DFT results

With mBEEF, we obtain for SnCaS2 (Fd-3m) (remark: doubtful: it includes the strain energy of another functional's geometry) a ΔH_f of -1.32 eV/atom.

Calculations on Ni4Co4N (I4/mmm) (+1.2% uniaxial strain parallel to [001]) with HSE06 yield a net spin moment of 1.20 μB/atom.

With LDA, we obtain for C2H6N10O2 (P-1) (P = 3 GPa) (remark: doubtful) a direction-averaged hole mass m_h (harmonic mean) of 2.939 m_e.

Calculations on Bi2ZnK2Cs2 (R-3m) with PET-OMat-S (machine-learned potential) yield a VRH shear modulus G of 4.96 GPa, an E_VRH of 12.61 GPa, a stiffness matrix element C11 of 16.84 GPa, a stiffness matrix element C12 of 6.10 GPa, a stiffness matrix element C13 of 3.36 GPa and a stiffness matrix element C33 of 24.34 GPa.

With AM05, we obtain for W3MoGe2Si6 (Pm) (+1% uniaxial strain along [010]) a density of states within about 0.4 eV of the Fermi energy of 0.157 states/eV per atom.

With PBE0, we obtain for Na2Li2MgZnTe4 (Cm) (+3.6% uniaxial strain along [010], other dimensions held) a calculated E_g (direct) of 2.510 eV.

Calculations on Cu3Au2 (R-3m) with SOGGA yield a V/N of 13.8 Å3/atom.

Calculations on GaYF6 (Fm-3m) with PBEsol (remark: without LO-TO splitting) yield a highest Γ-point phonon frequency of 642 cm-1.

With r2SCAN, we obtain for VCo2Si2 (I4/mmm) (remark: doubtful: a missing or small moment may come from starting with too little spin, or none) a B_0 of 204 GPa.

With vdW-DF-cx, we obtain for Ag2Cr (Cmcm) (remark: not the ground state; doubtful: it includes the strain energy of another functional's geometry) a ΔH_f of 0.46 eV/atom.

Calculations on ordered Cd0.2Hg0.2Zn0.6Se (R3m) with Stillinger-Weber (force field) (remark: without LO-TO splitting) yield a highest Γ-point phonon frequency of 325 cm-1.

With HSE06, we obtain for scheelite-type WPbO4 (I41/a) (+1% uniaxial strain parallel to [001]) a calculated band gap E_g of 4.55 eV. When unstrained WPbO4 (I41/a) is measured, the optical gap is 4.3 eV (exciton peak from polarized reflectivity).